First-principles data

Formula; Symmetry; experiment; Method; Average volume per atom [Å³/atom]
orthorhombic Cs2SiP2; #72; volume = 32.66 Å³/atom (diffraction); PET-OMAD-S+D3(BJ) (machine-learned potential); 29.8
monoclinic SrCaPbSnO6; #7; -; HSE; 13.4